DFT results

When the cesium rubidium magnesium hydride Cs2RbMg3H9 (R-3m) (-1% uniaxial strain along [11-20]) is calculated with SevenNet-0 (machine-learned potential), the volume is 16.3 A^3/atom.

We ran SCAN on BiGeTe2 (R-3m) and found that its volume is 29.2 A^3/atom.

When GaIn3N2SbP (Cm) is calculated with PET-OMAD-S (machine-learned potential), the volume is 20.6 A^3/atom.

When silicon(II) chloride (SiCl2) (Pnma) is calculated with HSE06+D3, the volume is 29.4 A^3/atom. In the lab, SiCl2 (C2/c) shows a volume of 30.35 Å³/atom (293 K, diffraction).

We ran PBEsol on Sn3Tl3Sr2BaH3 (R3) and found that its volume is 25.0 A^3/atom.

When the beryllium silver titanium sulfide BeAg2TiS4 (I-42m) (-3% uniaxial strain along [100]) is calculated with r2SCAN+rVV10, the volume is 19.8 A^3/atom.

We ran r2SCAN on Sr3GeO5 (P-43m) (at 10 GPa) and found that its volume is 15.2 A^3/atom.

When Ti4RhPd intermetallic (P4/mmm) (-3% biaxial strain in the (001) plane) is calculated with HSE06, the volume is 15.3 A^3/atom.

When Ta3Mo5 intermetallic (Cmmm) is calculated with r2SCAN, the volume is 16.4 A^3/atom.

When magnesium germanium nitride (MgGeN2) (R3m) (+1% uniaxial strain along [0001]) is calculated with AM05, the volume is 12.4 A^3/atom.

When TaAgPd intermetallic (Ama2) is calculated with HSE06, the volume is 16.3 A^3/atom.

When In5GaAs3Bi3 (P3m1) is calculated with r2SCAN, the volume is 32.3 A^3/atom.